(As3S4)(AsF6) (Pbcm): calculated and measured properties

Volume: calculated: r2SCAN+rVV10 19.09 Å³/atom | experiment: 19.96 Å³/atom (diffraction)